Simulation summary

A15 Mo3Ga (Pm-3n), at 4.5 gigapascals / GGA-PBE / volume: 15.0 Å³/atom; vs experimental value: Mo3Ga (Pm-3n) at ambient pressure: volume = 15.05 Å³/atom (2 K, diffraction)
ScB5N6 (R32), at 1 GPa / PBE+D3(BJ) / volume: 9.3 Å³/atom
C14 HfFe2 (P63/mmc) / GGA-PBE / volume: 14.1 Å³/atom
GeSi2O6 (C2), +1% biaxial strain in the (010) plane / rigid-ion Morse (force field) / volume: 14.0 Å³/atom
LiCo3Fe3Ge4 (R3m) / PET-OMat-S (machine-learned potential) / volume: 12.6 Å³/atom
Ba2BiNbO6 (P4/mmm) / SevenNet-l3i5 (machine-learned potential) / volume: 16.4 Å³/atom
Sn3Ge3Si4 (Imm2) / GGA-PBE / volume: 25.7 Å³/atom
TaSi3C4 (P3m1), under uniaxial strain of +1.6% in the [11-20] direction / PET-OMat-S (machine-learned potential) / volume: 11.5 Å³/atom
Ag3Zn3Ga2 (P-6m2) / GGA-PBEsol / volume: 15.6 Å³/atom
CsCl-type TiRu / DFT-LDA / volume: 13.8 Å³/atom; vs experimental value: volume = 14.47 Å³/atom (diffraction)
Li2ZnTiH8 (P-1) / GGA-PBEsol / volume: 8.2 Å³/atom
copper(II) sulfide (P42/mmc) / GGA-PBE / volume: 18.4 Å³/atom; vs experimental value: CuS (P63/mmc): volume = 17.01 Å³/atom (diffraction)
AlInSb2 (P-4m2) / PET-OMAD-S (machine-learned potential) / volume: 31.7 Å³/atom
Nb3MoCo8 (P-4m2), at 12 gigapascals / GGA-PBE / volume: 12.0 Å³/atom
tetragonal strontium carbide (I4/mmm) / r²SCAN / volume: 19.1 Å³/atom; vs experimental value: volume = 19.09 Å³/atom (diffraction)
La2ScAlO6 (P4/mmm), at 7.5 gigapascals / r²SCAN / volume: 11.7 Å³/atom